indium phosphide InP, (110) slab, 22.8 Å thick film by PBEsol → computed band gap 0.86 eV; vs experiment: bulk InP (cubic (-43m), F-43m): band gap 1.35 eV
Sn2SSe3 (P3m1), nitrogen atom occupying a sulfur lattice site, 1 in every 4 substituted by SevenNet-l3i5+D3(BJ) (machine-learned potential) → substitution energy 2.69 eV
GeSi3C3Sn (P3m1), neutral hydrogen interstitial defect, 32 atoms/cell by LDA → density of states within about 0.4 eV of the Fermi level 0.091 states/eV per atom
AlN (F-43m), (110) surface, 6.2 Å film by PBE+D3(BJ) (remark: doubtful: it includes the strain energy of another functional's geometry) → surface energy 2.67 J/m2
VC (Immm) by GFN1-xTB (tight binding) → volume 8.8 Å³/atom; vs experiment: VC (Fm-3m): volume 9.14 Å³/atom (diffraction)
Si2GeN4 (Fd-3m) by PET-OMat-S+D3(BJ) (machine-learned potential) → formation energy -0.90 eV/atom
In5As4Sb (Cm), neutral oxygen interstitial defect, 30-atom supercell, elemental reference states by PBEsol → formation energy -1.03 eV
Si2CGe (I-42d), (110) slab, 5.3 Å thick film by rev-vdW-DF2 (remark: doubtful: it includes the strain energy of another functional's geometry) → surface energy 1.52 J/m2
SrLaGaO4 (I4mm), Si substituting for Ga, 1 in 5 by PBEsol → lattice constant a 3.801 Å, lattice constant c 12.48 Å, mean distance from the doped site to its 6 nearest neighbours 1.824 Å, change in volume per atom -2.039 %
MnFe2 intermetallic (P-3m1), (10-10) slab, 6.8 Å thick film by MACE-MPA-0 (machine-learned potential) → surface energy 2.72 J/m2
FeSbAs (Pmn21), neutral Fe vacancy, 24-atom cell by PBE → mean outward shift of the defect site's first shell of neighbours -0.025 Å, largest shift of a host atom 0.131 Å
GaBAsSb (R3m) by PBEsol → lowest optical phonon at the zone centre (negative if imaginary) 69.43 cm⁻¹